HSE run on LaTaN₂O (space group Fmmm), -3% uniaxial strain along [100] finished: volume = 12.8 Å³/atom
PET-OMAD-S (machine-learned potential) run on MgHg₃Se₄ (magnesium mercury selenide) (space group C2/m) finished: formation energy = -0.37 eV/atom
r²SCAN run on Ta₃NbO₁₀ (tantalum niobium oxide) (space group P1) finished: volume = 12.0 Å³/atom
r²SCAN+D3(BJ) run on C₃H₂₀N₄O₁₀ (space group Fmm2), at 3 GPa finished: lattice constant a = 6.557 Å, lattice constant b = 15.51 Å, lattice constant c = 10.43 Å, density = 1.705 g/cm³, mean distance to the nearest neighbour = 1.090 Å, shortest distance from O to its first shell of neighbours = 0.976 Å; vs experiment: C3H20N4O10 (Fmm2): a = 7.192, b = 15.891, c = 10.491 Å (diffraction, on the paper's own axes)
GGA-PBEsol run on intermetallic Ba₂Zn₂Sn (space group C2/c) finished: formation energy = -0.37 eV/atom
r²SCAN run on In₃Al₂N₄As (space group Imm2), +1.6% biaxial strain in the (001) plane finished: longest distance from In to its first shell of neighbours = 2.213 Å, strain normal to the (001) plane = -2.073 %
r²SCAN run on Al₃Se₃S (space group R3̄m) finished: density = 4.028 g/cm³, mean distance to the nearest neighbour = 2.418 Å, lattice constant a = 7.392 Å, lattice constant c = 18.29 Å, mean distance from the Al site to its first shell of neighbours = 2.515 Å
PET-MAD-S 1.6 (machine-learned potential) run on intermetallic CaIn₃ (space group Pm3̄m) (remark: without LO-TO splitting) finished: highest zone-center phonon frequency = 181 cm-1
HSE06+D3(BJ) run on C₄H₆ (space group C2/m) finished: mean electron effective mass = 0.66 m_e
WC run on CrPd3 (space group I4/mmm), -2.4% biaxial strain in the (001) plane finished: net magnetic moment = 0.65 μB/atom
HSE run on FeCo₂PtN (iron cobalt platinum nitride) (space group P4/mmm), +1% biaxial strain in the (001) plane finished: density of states within about 0.2 eV of the Fermi level = 0.203 states/eV per atom, spin polarisation near the Fermi level = -55.82 %, largest spin moment on one atom = 3.269 μB
HSE run on MgPb₄SSe₄ (space group I4/m), +0.5% biaxial strain in the (001) plane finished: hole mass (harmonic mean over directions) = 0.216 m_e, energy relative to the unstrained cell = 0.519 meV/atom, mean in-plane stress, positive in tension = 0.640 GPa
r²SCAN run on FeGa2Al6 (space group P-62m) finished: density = 4.278 g/cm³, mean distance to the nearest neighbour = 2.511 Å, lattice constant a = 7.006 Å, lattice constant c = 3.262 Å, mean distance from the Fe site to its 9 nearest neighbours = 2.461 Å
r²SCAN run on cubic calcium metasilicate perovskite finished: hole mass (harmonic mean over directions) = 0.884 m_e
HSE06+D3(BJ) run on C₆H₆BrN (space group P2₁/m), at 3 GPa finished: mean electron effective mass = 2.49 m_e
HSE run on intermetallic LiSc₄Co₂ (space group R3̄m) (remark: doubtful: it relaxed to a cell whose proportions differ from the given one's by over 8%) finished: volume = 17.8 Å³/atom